With DFT (LDA), we obtain for MgZnSSe (P3m1) (remark: doubtful: it includes the strain energy of another functional's geometry) an enthalpy of formation of -1.0 eV per atom.
Calculations on trigonal Cd2HgSeTe2 (P3m1, #156) with DFT-PBEsol yield an enthalpy of formation of -0.3 eV per atom.
Calculations on orthorhombic Ba2YScSe5 (Cmc2_1, #36) with PET-MAD-S 1.6 (machine-learned potential) yield an enthalpy of formation of -2.2 eV per atom.
With DFT-PBEsol, we obtain for trigonal Cd2ZnTe3 (P3m1, #156) an enthalpy of formation of -0.4 eV per atom.
With DFT (LDA), we obtain for Ga2Al2P3As (Cm) (remark: doubtful: it includes the strain energy of another functional's geometry) an enthalpy of formation of -0.5 eV per atom.
Calculations on tetragonal Sr2TiSnO6 (I4/m, #87) with DFT-PBEsol (remark: doubtful: it includes the strain energy of another functional's geometry) yield an enthalpy of formation of -2.7 eV per atom.
With DFT (LDA), we obtain for orthorhombic IrSi (remark: doubtful: it includes the strain energy of another functional's geometry) an enthalpy of formation of -0.7 eV per atom. In experiments on it, the formation enthalpy is -127.6 kJ/mol (powder, high-temperature mixing calorimetry).
Calculations on monoclinic Zn4SSeTe2 (Pm, #6) with DFT-PBEsol yield an enthalpy of formation of -0.5 eV per atom.
Calculations on HfZr3P4I4 (P3m1) with PBE+D3(BJ) yield an enthalpy of formation of -0.9 eV per atom.
With DFT (LDA), we obtain for a 2D sheet of monoclinic Bi4S3Te3 (Cm, #8) (1 ML) an enthalpy of formation of -0.2 eV per atom.
With MACE-MPA-0 (machine-learned potential), we obtain for MgZnSiO4 (Imma) an enthalpy of formation of -2.5 eV per atom.
Calculations on CaGa2P2 (P63/mmc) with PET-MAD-S 1.6+D3(BJ) (machine-learned potential) yield an enthalpy of formation of -0.8 eV per atom.
With DFT-PBE, we obtain for wurtzite AlAs (P63mc) (remark: doubtful: it includes the strain energy of another functional's geometry) an enthalpy of formation of -0.5 eV per atom. Measurements on AlAs (cubic, F-43m) find a formation enthalpy of -116.3 kJ/mol (298 K).
Calculations on MgAgAs-type YAuPb with DFT-PBEsol yield an enthalpy of formation of -0.8 eV per atom.
With MACE-MPA-0 (machine-learned potential), we obtain for tetragonal Mg2SO (P4/mmm, #123) an enthalpy of formation of -1.7 eV per atom.
With PET-MAD-S 1.6+D3(BJ) (machine-learned potential), we obtain for Cd4Zn2Te5S (P1) an enthalpy of formation of -0.6 eV per atom.